Computed values

orthorhombic Fe6MnPdB4 (space group Amm2) by DFT-LDA -> density of states within about 0.4 eV of the Fermi level 0.937 states/eV per atom, spin polarisation near the Fermi level -11.35 %, largest spin moment on one atom 1.974 μB
tetragonal CuInSiS4 (space group I-4), (001) biaxial strain, ε_∥ = +1%, ε_⊥ = 0 by vdW-DF-cx -> energy relative to the unstrained cell 1.246 meV/atom, mean in-plane stress, positive in tension 0.910 GPa
orthorhombic InGa3Al2N6 (space group Pmm2) by DFT (PBEsol) (remark: without LO-TO splitting) -> top optical phonon 752 cm-1
rhombohedral Pb3HgSnS5 (space group R3m) by PET-OMat-S (machine-learned potential) -> volume 25.5 Å³/atom
monoclinic Sr2CaPbTe4 (space group P2/m) by MACE-MPA-0 (machine-learned potential) (remark: without LO-TO splitting) -> top optical phonon 162 cm-1
Hf3In (space group Pm-3n) by DFT-LDA -> energy of formation -0.18 eV/atom
Mg2HgZn2Te5 (space group R3m) by optB88-vdW -> calculated smallest direct gap 0.518 eV
Ba2SnO4 (space group P21/m), at 4 GPa by r2SCAN meta-GGA -> volume 18.5 Å³/atom; vs experiment: Ba2SnO4 (I4/mmm) at ambient pressure: volume 16.17 Å³/atom (diffraction)
trigonal CaMn2As2 (space group P-3m1), +2% equibiaxial strain in (0001) by MS2 (remark: not the ground state; doubtful: the run may have ended in a false, metastable or unconverged electronic or spin state) -> density of states within about 0.2 eV of the Fermi level 1.022 states/eV per atom, spin polarisation near the Fermi level -18.60 %, largest spin moment on one atom 2.073 μB
cubic VFeCoGa (space group F-43m) by SevenNet-0 (machine-learned potential) (remark: without LO-TO splitting) -> top optical phonon 204 cm-1
rhombohedral BeZn3Se3Te (space group R3m) by HSE06 hybrid DFT -> volume 23.1 Å³/atom
rhombohedral RbMg4Sb3 (space group R-3m) by r2SCAN meta-GGA -> hole mass (harmonic mean over directions) 0.310 m_e
tetragonal BaEu4Ca (space group P4/mmm) by SevenNet-0 (machine-learned potential) -> lowest optical phonon at the zone centre (negative if imaginary) 22.59 cm⁻¹
tetragonal In4GaP4As (space group I-4m2) by mTASK -> mean electron mass 0.11 m_e
tetragonal LaPdZnGe2 (space group I-4m2) by HISS+SOC -> calculated band gap 0.00 eV
monoclinic Cu2ZnGa2Se5 (space group Cm) by r2SCAN+SOC -> calculated band gap 0.23 eV
tetragonal Ir5Ni (space group P4/mmm) by HSE06 hybrid DFT -> volume 13.4 Å³/atom
InAl4PAs4 (space group R3m), -1.5% uniaxial strain along [0001] by r2SCAN meta-GGA -> energy relative to the unstrained cell 2.226 meV/atom, uniaxial stress, positive in tension -2.026 GPa
tetragonal calcium pernitride (space group I4/mmm) by DFT (PBEsol) -> resistivity times mean free path, ρλ (in the basal plane) 13.40 10⁻¹⁶ Ω m², resistivity times mean free path, ρλ (along c) 6.325 10⁻¹⁶ Ω m²
orthorhombic Cu2MnZrTe4 (space group Fmm2) by HSE06 hybrid DFT -> calculated band gap 1.60 eV
orthorhombic TaIrAu (space group Imm2) by SOGGA -> density of states within about 0.2 eV of the Fermi level 0.491 states/eV per atom, mean Fermi velocity 4.706 10⁵ m/s, Drude plasma energy (mean over directions) 4.482 eV, resistivity times mean free path, ρλ (mean over directions) 13.24 10⁻¹⁶ Ω m²
r-boron nitride, under an applied pressure of 1.5 GPa by rev-vdW-DF2 -> calculated smallest direct gap 4.720 eV; vs experiment: BN (hexagonal (layered), P63/mmc): smallest direct gap 6.42 eV (film, 300 K, photocurrent excitation spectroscopy)
rhombohedral Na2TaBiO6 (space group R3), (0001) biaxial strain, ε_∥ = +1.6%, ε_⊥ = 0 by PET-OMat-S (machine-learned potential) -> energy relative to the unstrained cell 5.694 meV/atom, mean in-plane stress, positive in tension 4.284 GPa
trigonal Ti3SeO5 (space group P31m) by RPA@r2SCAN -> energy of formation -2.69 eV/atom